GGA-PBEsol predicts that BaGaSb (space group P3m1, No. 156) (remark: without LO-TO splitting) has a highest optical phonon frequency at Γ of 166 cm⁻¹.
GAM predicts that wurtzite GaN (space group P63mc) (+1% biaxial strain in the (10-10) plane) (remark: without LO-TO splitting) has a highest optical phonon frequency at Γ of 625 cm⁻¹. Experimentally, unstrained GaN (P63mc) has a highest zone-centre phonon of 692 cm⁻¹ (300 K, inelastic x-ray scattering).